Calculated properties

Calculations on a B-on-Si substitution (site 3 of 3) in Si3C in Imm2, no. 44 (1 in 24) with r²SCAN yield an electronic density of states near the Fermi level (within about 0.4 eV) of 0.094 states/eV per atom.

With GGA-PBE, we obtain for HfTa3C4 in R-3m, no. 166 (under +3% of biaxial strain in the (111) plane) an electronic density of states near the Fermi level (within about 0.4 eV) of 0.326 states/eV per atom.

With GGA-PBE, we obtain for CsScCl3 in P6_3/mmc, no. 194 an electronic density of states near the Fermi level (within about 0.4 eV) of 0.367 states/eV per atom.

With r²SCAN+D3(BJ)+SOC, we obtain for a neutral Rh vacancy defect in C16 Zr2Rh (24-atom cell) an electronic density of states near the Fermi level (within about 0.4 eV) of 1.242 states/eV per atom.

Calculations on MoAl5 in R-3c, no. 167 with r²SCAN yield an electronic density of states near the Fermi level (within about 0.4 eV) of 0.229 states/eV per atom.

With revPBE, we obtain for Sc substituting for Ta in TaNbC2 in P3m1 (1 in 9) an electronic density of states near the Fermi level (within about 0.4 eV) of 0.710 states/eV per atom.

Calculations on ScLiSn in F-43m with SCAN yield an electronic density of states near the Fermi level (within about 0.4 eV) of 0.188 states/eV per atom.

Calculations on LiSb in P4/mmm, no. 123 with DFT-LDA (remark: doubtful) yield an electronic density of states near the Fermi level (within about 0.4 eV) of 0.337 states/eV per atom.

Calculations on a Hf-on-Ti substitution (site 3 of 3) in Ti6C5N in P-3m1, no. 164 (16.7% Hf) with r²SCAN yield an electronic density of states near the Fermi level (within about 0.4 eV) of 0.188 states/eV per atom.

Calculations on CoAgCuPd in P3m1, no. 156 with GGA-PBEsol yield an electronic density of states near the Fermi level (within about 0.4 eV) of 0.810 states/eV per atom, a DOS spin polarization near EF of -58.90 % and a highest spin moment of any atom of 1.816 μB.

With rSCAN, we obtain for α-tungsten diphosphide an electronic density of states near the Fermi level (within about 0.4 eV) of 0.293 states/eV per atom.

With PBE+D3(BJ), we obtain for a neutral W vacancy defect (site 3 of 4) in ordered WSe0.5Te1.5 in Pm, no. 6 (24-atom cell) an electronic density of states near the Fermi level (within about 0.4 eV) of 0.445 states/eV per atom.

Calculations on a neutral In-on-Sr antisite (6-fold site) in Sr11In3Al4 in Fm-3m (36-atom cell) with WC yield an electronic density of states near the Fermi level (within about 0.4 eV) of 0.694 states/eV per atom.

Calculations on Mo3ReS8 in Pmm2, no. 25 with DFT-LDA yield an electronic density of states near the Fermi level (within about 0.4 eV) of 0.240 states/eV per atom.

With GGA-PBEsol, we obtain for Pt3PdSi4 in Pm an electronic density of states near the Fermi level (within about 0.4 eV) of 0.245 states/eV per atom.

Calculations on Mg2WB6 in P6/mmm, no. 191 with GGA-PBEsol yield an electronic density of states near the Fermi level (within about 0.4 eV) of 0.235 states/eV per atom.

With SCAN, we obtain for Zr substituting for Hf in HfTiSi2 in Pmn21 (25% Zr) an electronic density of states near the Fermi level (within about 0.4 eV) of 0.322 states/eV per atom.

With GGA-PBEsol, we obtain for a neutral Mo vacancy defect (site 2 of 2) in ordered W0.25Mo0.75N in P-6m2, no. 187 (32-atom cell) an electronic density of states near the Fermi level (within about 0.4 eV) of 0.375 states/eV per atom.

Calculations on WN in P63mc with GGA-PBEsol yield an electronic density of states near the Fermi level (within about 0.4 eV) of 0.648 states/eV per atom.

Calculations on Hf2MnAs2 in Cm, no. 8 with r²SCAN yield an electronic density of states near the Fermi level (within about 0.4 eV) of 0.513 states/eV per atom, a DOS spin polarization near EF of -25.85 % and a highest spin moment of any atom of 3.780 μB.

Calculations on a Ga-on-Sn substitution in ordered Si0.5Ge0.25Sn0.25 in R3m, no. 160 (1 in 7) with r²SCAN yield an electronic density of states near the Fermi level (within about 0.4 eV) of 0.109 states/eV per atom.

With GGA-PBEsol, we obtain for a neutral Nb vacancy defect in ordered Ta0.5Nb0.5N in P-6m2, no. 187 (36-atom cell) an electronic density of states near the Fermi level (within about 0.4 eV) of 0.216 states/eV per atom.

With GGA-PBEsol, we obtain for PdCo2S4 in Fd-3m, no. 227 an electronic density of states near the Fermi level (within about 0.4 eV) of 0.522 states/eV per atom.

With GGA-PBE, we obtain for MgCd in P3m1 (under +1.5% of biaxial strain in the (0001) plane) an electronic density of states near the Fermi level (within about 0.4 eV) of 0.375 states/eV per atom.

Calculations on TiNbAl6 in C2/m with DFT-LDA yield an electronic density of states near the Fermi level (within about 0.4 eV) of 0.317 states/eV per atom.

Calculations on a Pt-on-Co substitution (site 2 of 2) in Co4NiSi10 in C2/m, no. 12 (25% Pt) with GGA-PBE yield an electronic density of states near the Fermi level (within about 0.4 eV) of 0.246 states/eV per atom.

With r²SCAN+rVV10, we obtain for Nb substituting for Ti in Hf2TiC3 in P-3m1 (1 in 4) an electronic density of states near the Fermi level (within about 0.4 eV) of 0.154 states/eV per atom.

Calculations on CoWP in Pnma, no. 62 with GGA-PBEsol yield an electronic density of states near the Fermi level (within about 0.4 eV) of 0.637 states/eV per atom.

Calculations on a Ga-on-Pb substitution in TaPbS2 in P6_3/mmc, no. 194 (25% Ga) with r²SCAN+rVV10 yield an electronic density of states near the Fermi level (within about 0.4 eV) of 0.309 states/eV per atom.

Calculations on Cl substituting for N (site 1 of 3) in Hf3Zr2N5 in R-3m (20% Cl) with GGA-PBE yield an electronic density of states near the Fermi level (within about 0.4 eV) of 0.392 states/eV per atom.

With GGA-PBEsol, we obtain for Co3Sn2S2 in R-3m, no. 166 an electronic density of states near the Fermi level (within about 0.4 eV) of 0.539 states/eV per atom, a DOS spin polarization near EF of 17.14 % and a highest spin moment of any atom of 0.315 μB. Experiment gives Co3Sn2S2 (R-3m) an ordered moment of 0.3 μB (rhombohedral shandite, for Co, earlier transport measurements as cited).

Calculations on bcc bismuth with GGA-PBEsol (remark: doubtful) yield an electronic density of states near the Fermi level (within about 0.4 eV) of 0.613 states/eV per atom.